Computed values

Formula, Symmetry, Method, Result, measured
HfGeO4, Cmmm, DFT (PBE), theoretical density 7.736 g/cc; average nearest-neighbor distance ⟨d_NN⟩ 1.959 Å; a-axis length 6.567 Å; length of lattice vector b 6.702 Å; c-axis lattice parameter 3.074 Å; Hf-site bond length averaged over the 6 nearest neighbours 2.075 Å, -
Cr2HfCN2, P3m1, DFT (PBE), theoretical density 8.984 g/cc; average nearest-neighbor distance ⟨d_NN⟩ 2.101 Å; a-axis length 3.086 Å; c-axis lattice parameter 14.46 Å; Cr-site bond length averaged over the 6 nearest neighbours 2.119 Å, -
trigonal ordered CdSe₀.₅Te₀.₅, P3m1, DFT (PBEsol), theoretical density 5.745 g/cc; average nearest-neighbor distance ⟨d_NN⟩ 2.683 Å; a-axis length 4.447 Å; c-axis lattice parameter 7.280 Å; closest interatomic contact involving cadmium 2.637 Å, -
monoclinic AlB₅N₃Sb₃, C2, PBE+D3(BJ), theoretical density 3.689 g/cc; average nearest-neighbor distance ⟨d_NN⟩ 1.695 Å; a-axis length 8.820 Å; length of lattice vector b 5.060 Å; c-axis lattice parameter 9.976 Å; β (conventional cell) 99.06 °, -
ZrTiSe4, P-3m1, PBE+D3(BJ), theoretical density 5.646 g/cc; average nearest-neighbor distance ⟨d_NN⟩ 2.616 Å; a-axis length 3.614 Å; c-axis lattice parameter 11.83 Å; Se-site bond length averaged over the 3 nearest neighbours 2.616 Å, -
CuInS2, P3m1, DFT (PBEsol), theoretical density 4.840 g/cc; average nearest-neighbor distance ⟨d_NN⟩ 2.326 Å; a-axis length 3.872 Å; c-axis lattice parameter 6.408 Å; closest interatomic contact involving copper 2.285 Å, "CuInS2 (chalcopyrite, I-42d): density = 4.75 g/cm³"
L11 AgSbTe₂, -, r2SCAN meta-GGA, theoretical density 7.108 g/cc; average nearest-neighbor distance ⟨d_NN⟩ 3.027 Å; a-axis length 4.335 Å; c-axis lattice parameter 20.87 Å; closest interatomic contact involving silver 3.005 Å, "a = 4.295, c = 21.073 Å (neutron powder diffraction); AgSbTe2 (Fm-3m): density = 7.12 g/cm³ (composition may be Ag19Sb29Te52)"
Al2O3, R3m, DFT (PBEsol), theoretical density 3.720 g/cc; average nearest-neighbor distance ⟨d_NN⟩ 1.868 Å; a-axis length 3.017 Å; c-axis lattice parameter 17.32 Å; closest interatomic contact involving aluminum 1.742 Å, Al2O3 (R-3c): density = 3.9 g/cm³ (Dupont fibre)